## orthorhombic Ti4CN3 [Pmmm]
HISS results
V/N: 9.4 Å3/atom

## monoclinic Au2Al2Se3Te [C2], at 4 GPa
DFT-PBEsol results
V/N: 22.3 Å3/atom

## hexagonal WMo3Se8 [P-6m2], -0.75% uniaxial strain along [11-20]
r2SCAN+D3(BJ) results
V/N: 20.4 Å3/atom

## triclinic Cs2RbK3TeS2Se3 [P1]
PET-MAD-S 1.6 (machine-learned potential) results
V/N: 39.0 Å3/atom

## cubic TlPdF3 [Pm-3m]
DFT-HSE06 results
V/N: 15.9 Å3/atom

## trigonal Nb3Sn2S5Se5 [P3m1]
rVV10 results
V/N: 22.9 Å3/atom

## monoclinic Ca2SiSe5 [Cm]
SevenNet-l3i5 (machine-learned potential) results
V/N: 26.9 Å3/atom

## AgCu8 [I4/mmm], +2.4% biaxial strain in the (001) plane
EAM (force field) results
V/N: 12.6 Å3/atom

## cubic LiTiPdGa [F-43m]
SCAN results
V/N: 14.0 Å3/atom

## orthorhombic SiC [Imm2], at 5 GPa
DFT-PBEsol results
V/N: 10.6 Å3/atom
measured: SiC (R3m) at ambient pressure: volume = 10.36 Å³/atom (diffraction)

## trigonal ScInAlN3 [P3m1], -1.5% uniaxial strain along [1-100]
PET-MAD-S 1.6 (machine-learned potential) results
V/N: 10.6 Å3/atom

## NaCuHgSnSe4 [I-4]
r2SCAN+rVV10 results
V/N: 26.9 Å3/atom

## tetragonal ZrNb2W [P4/mmm]
PET-OMat-S (machine-learned potential) results
V/N: 18.9 Å3/atom

## rhombohedral Al7As5Sb2 [R3m], at 1.5 GPa
DFT-PBEsol results
V/N: 24.0 Å3/atom

## Pb2F2ClBr [P4mm]
DFT-PBEsol results
V/N: 20.8 Å3/atom

## tetragonal AgInSe2
DFT-HSE06 results
V/N: 28.3 Å3/atom
measured: volume = 27.27 Å³/atom (diffraction)

## monoclinic Cs4Cu4Te3Se [Cm]
MACE-MPA-0 (machine-learned potential) results
V/N: 42.3 Å3/atom

## rhombohedral SrZnC2O6 [R-3], +1.5% biaxial strain in the (10-10) plane
DFT-HSE06 results
V/N: 11.9 Å3/atom

## triclinic Ag2Zn2AlGaTe6 [P1]
DFT-HSE06 results
V/N: 30.3 Å3/atom

## rhombohedral RbYSeTe [R3m]
rev-vdW-DF2 results
V/N: 33.3 Å3/atom

## BaMg5P4 [P-3m1]
DFT-HSE06 results
V/N: 22.0 Å3/atom

## trigonal TaWSe2Te2 [P3m1]
rev-vdW-DF2 results
V/N: 24.5 Å3/atom

## hexagonal Rb2Ag2SeTe [P-6m2], -1% biaxial strain in the (10-10) plane
DFT-HSE06 results
V/N: 32.3 Å3/atom

## hexagonal Hf2InN [P6_3/mmc], +2% biaxial strain in the (11-20) plane
DFT-r2SCAN results
V/N: 17.2 Å3/atom